DFT results

[DFT-PBEsol] NaCl-type SrSe, under uniaxial strain of +1.2% in the [001] direction (remark: without LO-TO splitting): highest zone-center phonon = 139 cm⁻¹; vs expt.: unstrained SrSe (Fm-3m): zone-centre TO phonon = 141 cm⁻¹
[DFT-r2SCAN] CrTiCN (R3m): density of states within about 0.2 eV of the Fermi level = 0.397 states/eV per atom, mean Fermi velocity = 3.811 10⁵ m/s, spin polarisation near the Fermi level = 46.88 %, largest spin moment on one atom = 2.444 μB
[DFT-PBE] Sn4S5SeTe2 (Cm, no. 8), (010) plane strained biaxially by +4.5%: volume = 29.6 Å³ per atom
[PBE+D3(BJ)] Sb2Se2Te (R-3m), -1.5% uniaxial strain along [1-100]: volume = 27.7 Å³ per atom; vs expt.: unstrained Sb2Se2Te (R3m): volume = 28.79 Å³/atom (diffraction)